TiOsTe (titanium osmium telluride) in F-43m, No. 216 by PBE -> G_VRH 60.45 GPa, VRH Young's modulus 161.0 GPa, C11 238.7 GPa, C12 120.2 GPa, C44 61.29 GPa
ordered Ta0.5Nb0.5P in Imm2, No. 44, biaxial ε_∥ = +1%, (001) plane by PBE -> a-axis lattice constant 3.365 angstrom, lattice constant b 3.380 angstrom, c-axis length 11.33 angstrom, mass density 8.655 g/cc, mean NN distance 2.542 angstrom, shortest Ta–X distance (X in the first shell) 2.543 angstrom
GdFe4Ga8 in I4/mmm by PBE+U -> a-axis lattice constant 8.752 angstrom, c-axis length 5.070 angstrom
Mg2GeSiN4 in Pc by HSE06@PBE -> calculated band-gap energy 4.85 eV
Al5PAs2Sb2 in Cm, +1.2% uniaxial strain along [001] by PBE (remark: doubtful) -> hole conductivity effective mass (directional harmonic mean) 0.338 m_e
ordered PbZr0.5Ti0.5O3 in Amm2, No. 38 by MS2 -> calculated E_g^dir 2.284 eV
NaO in P-62m by RPBE+D3 -> calculated band-gap energy 1.98 eV
CuGaAsCl in I212121, No. 24, under 8 GPa pressure by PBE -> hole conductivity effective mass (directional harmonic mean) 0.427 m_e
Hg4GaVO8 (mercury gallium vanadium oxide) in F222, No. 22, strained +3.6% in shear between [001] and [010] by PBE+D3(BJ) -> mean NN distance 1.888 angstrom, shortest O–X distance (X in the first shell) 1.722 angstrom, first-shell O bond distance (max.) 2.076 angstrom
VMoSe3S in P3m1, No. 156 by r²SCAN+rVV10 -> magnetic moment per atom 0.16 μ_B/atom
ordered Si1.5Ge0.5C in P3m1, No. 156 by PBEsol -> density of electronic states g(E) within roughly 0.4 eV on either side of the Fermi level 0.238 states/eV per atom
Ti4CoAl7 in Imm2 by EAM (force field) -> G_VRH 29.21 GPa, VRH Young's modulus 77.24 GPa
layered perovskite Li2SrTa2O7 in I4/mmm, No. 139 by PET-OMAD-S+D3(BJ) (machine-learned potential) -> volume 11.4 Å3/atom [measured: volume 11.83 Å³/atom (diffraction)]
PbSi4C3Ge2 in R3m, No. 160, under 4 GPa pressure by r²SCAN+rVV10 -> volume 14.6 Å3/atom
NbW3S8 (niobium tungsten sulfide) in Pmm2, No. 25, biaxial ε_∥ = -1%, (010) plane by PBE+D3(BJ) -> first-shell S bond distance (max.) 2.442 angstrom, lattice strain Δd/d_0 of the (010) planes 0.278 %
PtIrGeSi in P4mm, No. 99 by r²SCAN -> density of electronic states g(E) within roughly 0.2 eV on either side of the Fermi level 0.346 states/eV per atom, Fermi-surface average of v_F 5.680 10⁵ m/s
CdZn2S3 (cadmium zinc sulfide) in I-4m2, No. 119, +2% biaxial strain parallel to (001), zero out-of-plane strain by PBE -> E(ε) − E(0) 7.135 meV atom⁻¹, direction-averaged in-plane stress σ_ip (positive for tension) 2.512 GPa
CsRbHfF6 in P3m1 by LAK -> effective mass of electrons 0.58 m_e
Fe3Co4Ni2Si3 (iron cobalt nickel silicide) in P-3m1, No. 164 by PBE -> a-axis lattice constant 3.973 angstrom, c-axis length 9.789 angstrom, mass density 7.506 g/cc, mean NN distance 2.418 angstrom, shortest Si–X distance (X in the first shell) 2.412 angstrom, first-shell Si bond distance (max.) 2.833 angstrom
SnPb2S3 (tin lead sulfide) in Immm, No. 71, biaxial ε_∥ = +3%, (001) plane by PBEsol -> volume 25.9 Å3/atom
Sc2MnAlO6 (scandium manganese aluminum oxide) in P4/mmm, No. 123, under 8 GPa pressure by PBEsol -> density of electronic states g(E) within roughly 0.2 eV on either side of the Fermi level 0.287 states/eV per atom, DOS spin polarization near E_F -65.09 %, maximum site-projected spin moment 1.817 μ_B
Sc3InN4 in R-3m by WC -> effective mass of electrons 0.40 m_e
delta3-molybdenum mononitride, biaxial ε_∥ = -1%, (0001) plane by LDA -> density of electronic states g(E) within roughly 0.4 eV on either side of the Fermi level 0.418 states/eV per atom
intermetallic AlCu in R-3m, No. 166 by revTPSS (remark: doubtful: it includes the strain energy of another functional's geometry) -> formation energy -0.10 eV/atom [measured: AlCu (η2, C2/m): formation enthalpy -39.9 kJ/mol, or -0.207 eV/atom]
19H-silicon carbide in P3m1, No. 156, biaxial ε_∥ = +1.2%, (0001) plane by PBE -> lattice strain Δd/d_0 of the (0001) planes -0.221 %
SnZnS2 in P-6m2, on the lattice of SnZnSe2 by LDA -> calculated band-gap energy 0.81 eV
2H-silver gallium oxide by PBEsol -> ε(0) 11.3
AgAu3O2 (silver gold oxide) in R-3m, No. 166, biaxial ε_∥ = -1.5%, (0001) plane by PBEsol -> a-axis lattice constant 5.906 angstrom, c-axis length 10.21 angstrom, mass density 11.81 g/cc, mean NN distance 2.074 angstrom, shortest Ag–X distance (X in the first shell) 2.306 angstrom, first-shell Ag bond distance (max.) 2.306 angstrom
Si2SeCTe5 in P3m1, No. 156, under 4 GPa pressure by rev-vdW-DF2 (remark: doubtful: the cell's symmetry or starting geometry may have kept it from a lower structure) -> volume 22.2 Å3/atom
NaAuBr2 (sodium gold bromide) in R-3m, No. 166 by PBEsol -> hole conductivity effective mass (directional harmonic mean) 0.898 m_e
MgCd2Sn3O6 (magnesium cadmium tin oxide) in P3m1, No. 156 by RPBE (remark: doubtful: it includes the strain energy of another functional's geometry) -> formation energy -1.03 eV/atom
ordered Zn0.5Cd0.5Ga0.5In1.5O4 in R3m, No. 160 by r²SCAN+D3(BJ) -> C33 247.2 GPa, C44 51.75 GPa, ν (Hill average) 0.342, aggregate compressional wave velocity V_P 5.880 km s⁻¹, speed of sound (shear waves, polycrystal) 2.879 km s⁻¹, Θ_D (elastic) 413.8 K